Computed values

| Compound | Space group | Case | Theory | Formation energy [eV atom⁻¹] | expt. |
|---|---|---|---|---|---|
| Bi2 Cd1 K4 | R$\bar{3}$m | - | r2SCAN+rVV10 | -0.5 | - |
| Be3Se2S | Cmc21 | - | HSEsol | -1.0 | - |
| B2 Hf1 O6 Sr1 | P$\bar{3}$1c | - | r2SCAN | -3.2 | - |
| Ge3 La5 P1 | P6$_{3}$/mcm | - | r2SCAN | -1.1 | - |
| Br4 I2 Li1 Nb1 | P1 | - | HSEsol | -1.0 | - |
| Ag1 Bi2 Cs4 Rb1 | R$\bar{3}$m | - | r2SCAN+rVV10 | -0.5 | - |
| Mn1 O6 Sb1 Sr2 | I4/mmm | - | r2SCAN | -2.5 | - |
| As2 Ba1 Sn1 Zn1 | P$\bar{3}$m1 | - | r2SCAN | -0.7 | - |
| La2 Sb1 Te1 | R$\bar{3}$m | - | r2SCAN | -1.7 | - |
| K3I2BrF10 | Cmmm | - | PBE | -1.9 | - |
| Cd3Mn2O5 | R-3m | - | r2SCAN+U | -1.6 | - |
| Al1 Ca2 Cr1 O5 | Ima2 | - | r2SCAN+U | -3.1 | - |
| Fe1 O2 Tl1 | I$\bar{4}$2d | - | r2SCAN | -1.3 | - |
| Fe1 Li1 Mn2 O4 | Pmn2$_{1}$ | - | r2SCAN+U | -2.0 | - |
| S3 Ta1 Tl1 | P6$_{3}$mc | - | r2SCAN | -0.9 | - |
| BeSnP2 | I-42d | - | r2SCAN | -0.3 | - |
| alpha-AgVO3 | C2/c | - | r2SCAN+rVV10 | -1.8 | - |
| B2 S2 Se1 | P2$_{1}$/m | - | r2SCAN+rVV10 | -0.3 | - |
| Cs3 Fe2 O30 W9 | Cm | - | r2SCAN+U | -2.2 | - |
| Ca2 S4 Sn1 Sr1 | P2/m | - | r2SCAN+rVV10 | -1.9 | - |
| Na4 O4 Si1 | P$\bar{1}$ | - | PBE | -2.1 | formation enthalpy = -2100 kJ/mol, or -2.42 eV/atom (298 K, Kubaschewski's thermochemical tables) |
| Bi3 Cl2 Li1 O4 | Amm2 | - | r2SCANh | -1.5 | - |
| N2S5O5 | P1 | no spin | r2SCAN+D4 | -0.2 | - |
| Li1 P2 Rh2 | I4/mmm | - | r2SCAN | -0.8 | - |